Simulation summary

compound & space group & case & functional & remark & result & experiment \\
\hline
Co₈InSiAl₆ & Fmmm & ISPIN = 1 & mBEEF & doubtful: it includes the strain energy of another functional's geometry & energy relative to the ferromagnetic start 39.50 meV per Co atom & - \\
MoIr₃ & P6₃/mmc & under uniaxial strain of +1.5% in the [1-100] direction & DFT (PBEsol) & - & density of states within about 0.2 eV of the Fermi level 0.594 states/eV per atom; energy relative to the unstrained cell 5.197 meV/atom; uniaxial stress, positive in tension 7.939 GPa & - \\
LiZrCoSi & P42/mmc & - & DFT (PBEsol) & - & density of states within about 0.4 eV of the Fermi level 0.393 states/eV per atom; spin polarisation near the Fermi level -13.69 %; largest spin moment on one atom 0.460 μB; energy relative to the F-43m order 225.9 meV/atom & - \\
C₄H₄Cl₂ & P-1 & 1.5 GPa & r²SCAN+D3(BJ) & doubtful & hole mass (harmonic mean over directions) 3.207 m_e & - \\
NbSeS & P-3m1 & ordered, space group P-3m1, 12% unlike pairs & LDA (VWN) & - & density of states within about 0.4 eV of the Fermi level 0.535 states/eV per atom & - \\
W₄Fe₅Ge & P4/mmm & - & PBEsol+DMFT & - & largest lasting moment of a d shell in the paramagnet 1.641 μB; largest instantaneous moment of a d shell 2.180 μB & - \\
indium gallium zinc oxide & R3m & biaxial ε∥ = -3%, (11-20) plane & r2SCAN meta-GGA & - & electron effective mass 0.23 electron masses & unstrained InGaZnO4 (R-3m): electron mass 0.2 m_e (Seebeck coefficient against carrier density) \\
KLuTe2 & P63/mmc & - & DFT (PBEsol) & - & static dielectric constant 13.4 & - \\
AgInSn & R3m & - & r2SCAN meta-GGA & - & formation energy 0.13 eV per atom & - \\
Fe3Pd & P2/m & - & rev-vdW-DF2 & - & formation energy 0.08 eV per atom & - \\
C₁₂H₂₀CoN₂O₁₂ & C2/m & 2 GPa & HSE06 hybrid DFT & - & largest spin moment on one atom 2.758 μB & - \\
ordered Sc₀.₂₅Al₀.₇₅N & Amm2 & ordered variant in Amm2 & revTPSS & - & calculated band gap 2.78 eV & - \\
Co8Rh3 & C2/m & - & DFT (PBEsol) & - & formation energy 0.07 eV per atom & - \\
Co₂NiGa & P4/mmm & - & HSE06 hybrid DFT & - & density of states within about 0.2 eV of the Fermi level 0.291 states/eV per atom; spin polarisation near the Fermi level -7.68 %; largest spin moment on one atom 2.182 μB & - \\
Sr₅Bi₂OTe & P4/mmm & using the Sr₅Bi₂OSe cell parameters & r2SCAN meta-GGA & - & shear modulus (Hill average) 26.90 GPa; Young's modulus (Hill average) 67.50 GPa; elastic constant C11 89.80 GPa; elastic constant C12 24.67 GPa; elastic constant C13 22.88 GPa & - \\
Fe2NiSi & P4/mmm & - & r²SCAN+SOC & - & magnetic moment 1.29 μB per atom & Fe2NiSi (inverse Heusler, Hg2CuTi type, F-43m): saturation moment per atom 1.025 μB (SQUID magnetometry) \\